Computed values

We ran r2SCAN on the 121Sb Mössbauer spectrum of Zr10RhSnSb4 in I422 and found that its δ(Sb) relative to InSb is 2.22 mm/s, its quadrupole coupling eQV_zz at the Sb site is -5.39 mm/s, its main component Vzz of the EFG tensor at Sb is 12.3 ×10²¹ V/m² and its EFG asymmetry (Sb) is 0.83.

When Ti12Sb3Te in Pmmm is calculated with r2SCAN, the N(EF) including spin-orbit coupling is 0.73 per eV per atom.

When Ag2HgSn2Br6 in P-1 is calculated with r²SCAN+rVV10, the formation enthalpy is -0.57 eV/atom.

We ran r2SCAN on Sb2Sc2YZr in I4mm and found that its ε″ (interband, 3 eV) is 14 and its ε″ (interband, 5 eV) is 11.

When In3Sr5 (I4/mcm) is measured, the volume is 39.25 Å³/atom (diffraction). We ran r2SCAN on In3Sr5 in P63/mcm and found that its average volume per atom is 39.6 Å^3/atom.

When CaTiO(PO4) in C2/c is calculated with r²SCAN+U, the band gap pressure coefficient is -5.6 meV/GPa, the computed ∂Eg/∂(ln V) is 0.62 eV, the computed dE_g^dir/d ln V is 0.62 eV, the fractional change in magnetic moment per fractional change in volume is 0.07 and the B is 111 GPa.

We ran r²SCAN+rVV10 on Ba2RhSb in Amm2 and found that its average volume per atom is 33.5 Å^3/atom.

When C5HN7 in P21/c is calculated with r²SCAN+rVV10, the energy separation ΔE to the next valence band is 0.00 eV.

We ran r2SCAN on SrCaZn in P4/nmm and found that its minimum calcium–zinc bond distance d_min is 3.18 Å and its minimum strontium–zinc bond distance d_min is 3.36 Å.

When C2GaSTa4 in P-6m2 is calculated with r2SCAN, the tantalum 5d density of states at the Fermi energy per eV per tantalum atom is 0.45, the gallium 4s density of states at the Fermi energy per eV per gallium atom is 0.036, the gallium 4p density of states at the Fermi energy per eV per gallium atom is 0.13, the carbon 2p density of states at the Fermi energy per eV per carbon atom is 0.076 and the sulfur 3p density of states at the Fermi energy per eV per sulfur atom is 0.090.

We ran r2SCAN on Y3Ni3In in Cmcm and found that its average net Bader charge per Y atom is 1.51 e, its average net Bader charge per Ni atom is -1.26 e and its average net Bader charge per In atom is -0.75 e.

When AuCu2Rh in P4/mmm is calculated with r2SCAN, the plasma frequency ωp is 4.80 eV, the r.m.s. Fermi speed is 3.94 ×10⁵ m/s, the product of electrical resistivity ρ and carrier mean free path λ is 9.88 ×10⁻¹⁶ Ω m², the minimum plasma frequency is 3.77 eV, the maximum plasma energy ħω_p is 5.23 eV and the electrical resistivity times electron mean free path (ρ·λ) for transport along the best axis is 8.38 ×10⁻¹⁶ Ω m².

We ran r²SCAN shifted to the HSE06 gap on P2SiSr in I-42d and found that its n(E ⊥ c) at 589 nm is 3.31 and its RI at 589 nm (along c) is 3.02.

When Au6CuMg5 in Immm is calculated with r2SCAN, the density of electronic states at εF is 0.27 per eV per atom.

When AlAuTiZn in Pmmm is calculated with r2SCAN, the density of electronic states at εF is 0.47 per eV per atom.

When Lu2TiO5 in Pnma is calculated with r²SCAN+SOC, the energy separation of the spin-split valence bands is 0.00 meV, the valence-band spin-splitting constant is 0.00 eV Å, the conduction-band spin splitting is 0.00 meV and the spin-splitting strength α in the conduction band is 0.00 eV Å.